DFT results

Rb4Pd2O9As2 (P42/m, #84) | vdW-DF-cx | net spin moment: 0.00 μ_B/atom
Cu2Ba2NaO5 (Immm, #71) | r2SCAN+U | net spin moment: 0.00 μ_B/atom
AlGaBN3 (Pmm2, #25) | DFT (r2SCAN) | net spin moment: 0.00 μ_B/atom
Sc2FeTe4 (C2/m, #12) | r2SCAN+rVV10 | net spin moment: 0.00 μ_B/atom
Ba2MoN2 (I4/mmm) | DFT (r2SCAN) | net spin moment: 0.00 μ_B/atom
BeOs3Zr3Si2 (P-62m, #189) | DFT (r2SCAN) | net spin moment: 0.00 μ_B/atom
WFe2O6 (Cmc21, #36) | r2SCAN+U | net spin moment: 0.00 μ_B/atom
Sr2AlSbO5 (Pc) | DFT (r2SCAN) | net spin moment: 0.00 μ_B/atom
wurtzite-stannite CdCu2SiS4 | DFT (r2SCAN) | net spin moment: 0.00 μ_B/atom
Al2CaF8 (P21/m, #11) | DFT (PBEsol) | net spin moment: 0.00 μ_B/atom
AlScSiO5 (P21/c, #14) | DFT (r2SCAN) | net spin moment: 0.00 μ_B/atom
sodium phosphide (Na3P) (Pmmn, #59) | LAK | net spin moment: 0.00 μ_B/atom
Mo3NiTe3 (P21/m, #11) | r2SCAN+rVV10 | net spin moment: 0.00 μ_B/atom
Rh2FeCuO5 (P-6m2, #187) | r2SCAN+U+rVV10 (remark: the magnetic order is undecided) | net spin moment: 0.00 μ_B/atom
MoBiO4 (Cmc21, #36) | r2SCAN+rVV10 | net spin moment: 0.00 μ_B/atom
CuSeS3 (P1, #1) | r2SCAN+rVV10 | net spin moment: 0.00 μ_B/atom
AlGe3N5 (P63mc, #186) | DFT (r2SCAN) | net spin moment: 0.00 μ_B/atom
PtAg3SbTe4 (Pc, #7) | r2SCAN+rVV10 | net spin moment: 0.00 μ_B/atom
InCu5Se4 (P3m1, #156) | r2SCAN+rVV10 | net spin moment: 0.00 μ_B/atom
OsTaZr (Imma, #74) | DFT (r2SCAN) | net spin moment: 0.00 μ_B/atom
PtLiH3 (Cmcm, #63) | DFT (r2SCAN) | net spin moment: 0.00 μ_B/atom
Zr2GeO6 (C2/c) | r2SCAN+rVV10 | net spin moment: 0.00 μ_B/atom
GaCuO (P4/nmm, #129) | DFT (r2SCAN) | net spin moment: 0.00 μ_B/atom
ScLiGeS4 (Cmcm, #63) | r2SCAN+rVV10 | net spin moment: 0.00 μ_B/atom
ZnHg2S3 (P1, #1) | r2SCAN+rVV10 | net spin moment: 0.00 μ_B/atom
NbNi3Se5 (C2/m) | r2SCAN+rVV10 | net spin moment: 0.07 μ_B/atom
BeHg3S4 (P2/c, #13) | r2SCAN+rVV10 | net spin moment: 0.00 μ_B/atom
Y2SrSe4 (C2/m, #12) | DFT (r2SCAN) | net spin moment: 0.00 μ_B/atom
In2WN4 (P31) | DFT (r2SCAN) | net spin moment: 0.00 μ_B/atom
CoMnB2 (Pmc21, #26) | DFT (r2SCAN) | net spin moment: 0.58 μ_B/atom [experimental value: Co0.5Mn0.5B (alloy, Pnma): saturation moment per atom 0.4245 μB (VSM)]
CoMnGe2 (P21/m, #11) | DFT (r2SCAN) | net spin moment: 0.00 μ_B/atom
Cs2AgBF6 (P4/nbm, #125) | HSEsol | net spin moment: 0.00 μ_B/atom